Simulation summary

OFR2 run on Ni2AuGa (space group No. 123) (remark: doubtful: the average over energy may be far from the value at the Fermi level itself, and can even change the other way) finished: density of states within about 0.2 eV of the Fermi level = 0.514 states/eV per atom, mean Fermi velocity = 2.006 10⁵ m/s
rev-vdW-DF2 run on BaLa2Ru (space group No. 160) finished: density of states within about 0.2 eV of the Fermi level = 0.790 states/eV per atom, mean Fermi velocity = 2.539 10⁵ m/s
PBEsol run on Li2NaAuO (space group No. 123) finished: electron effective mass = 0.28 electron masses
PBEsol run on Zn2SiO4-III, (010)-plane biaxial strain: -0.5% finished: volume = 12.3 Å³ per atom; vs observed: unstrained Zn2SiO4 (R-3): volume = 12.46 Å³/atom (diffraction)
r²SCAN run on HfSn3O8 (space group No. 10) finished: volume = 12.2 Å³ per atom
HSE06 run on NbInO2 (space group No. 166) finished: lowest optical phonon at the zone centre (negative if imaginary) = 46.55 cm⁻¹
HSE06 run on TaNb2P3 (space group No. 44) finished: calculated band gap = 0.00 eV
PBEsol run on Ca2Ti2SnO8 (space group C2/m) finished: formation energy = -2.87 eV per atom
HSE06 run on Pb7SnSe8 (space group No. 123) finished: calculated band gap = 0.34 eV
r2SCAN+rVV10 run on ScMnAsO (space group No. 129) finished: density of states within about 0.2 eV of the Fermi level = 0.502 states/eV per atom, spin polarisation near the Fermi level = 25.19 %, largest spin moment on one atom = 3.362 μB
HISS+SOC run on Sc2Al3 (space group P4/m) finished: volume = 18.7 Å³ per atom
AFQMC run on Ba2CdH6 (space group No. 164) finished: cohesive energy = 2.489 eV/atom
PBEsol run on TaAu3 (space group No. 123) finished: resistivity times mean free path, ρλ (in the basal plane) = 7.309 10⁻¹⁶ Ω m², resistivity times mean free path, ρλ (along c) = 13.41 10⁻¹⁶ Ω m²
MACE-MPA-0+D3(BJ) (machine-learned potential) run on Mo3S3Se2Te (space group No. 8), (001)-plane biaxial strain: +1.5% finished: lowest optical phonon at the zone centre (negative if imaginary) = 90.86 cm⁻¹
PBEsol run on Pb2SrHf2O7 (space group No. 139) finished: electron effective mass = 0.62 electron masses
r²SCAN run on Sc4AsTe3 (space group No. 65) finished: bulk modulus = 71 GPa